Calculated properties

intermetallic TaRuCu (space group I4mm, no. 107) by PET-MAD-S 1.6 (machine-learned potential) (remark: without LO-TO splitting) -> top zone-centre optical mode 225 cm⁻¹
magnesium mercury zinc telluride MgHg2ZnTe4 (space group P-4m2, no. 115) by r²SCAN (remark: without LO-TO splitting) -> top zone-centre optical mode 270 cm⁻¹
TiNI (space group P4/nmm, no. 129) by rVV10 (remark: without LO-TO splitting) -> top zone-centre optical mode 629 cm⁻¹
Cd2SiO4 (space group I4/mmm, no. 139) by HSE (remark: without LO-TO splitting) -> top zone-centre optical mode 788 cm⁻¹
anatase TiO2 (space group I4_1/amd, no. 141), uniaxially strained by -0.8% along [001] by GGA-PBEsol (remark: without LO-TO splitting) -> top zone-centre optical mode 615 cm⁻¹; vs experimental value: unstrained TiO2 (anatase, I41/amd): highest zone-centre phonon 639 cm⁻¹ (powder, Raman)
intermetallic CoPdNi2In (space group P3m1, no. 156) by GGA-PBEsol (remark: without LO-TO splitting) -> top zone-centre optical mode 276 cm⁻¹
cubic KTaO3, relaxed from P4mm by PET-OMAD-S (machine-learned potential) (remark: without LO-TO splitting) -> top zone-centre optical mode 525 cm⁻¹; vs experimental value: highest zone-centre phonon 838 cm⁻¹ (cubic perovskite, 232 K, infrared reflectance)
potassium calcium chloride K2CaCl4 (space group C2/m, no. 12), (010) in-plane biaxial strain of +2% by r²SCAN (remark: without LO-TO splitting) -> top zone-centre optical mode 237 cm⁻¹
K2BaSnI6 (space group R3), -0.8% uniaxial strain along [11-20] by MACE-MPA-0 (machine-learned potential) (remark: without LO-TO splitting) -> top zone-centre optical mode 103 cm⁻¹
intermetallic Pt5In (space group P-62m, no. 189), (0001) in-plane biaxial strain of +0.8% by r²SCAN (remark: without LO-TO splitting) -> top zone-centre optical mode 177 cm⁻¹
HfZr2SiC4 (space group P3m1, no. 156) by GGA-PBEsol (remark: without LO-TO splitting) -> top zone-centre optical mode 750 cm⁻¹
lanthanum aluminum selenide LaAlSe2 (space group P2_1/m, no. 11) by r²SCAN (remark: without LO-TO splitting) -> top zone-centre optical mode 351 cm⁻¹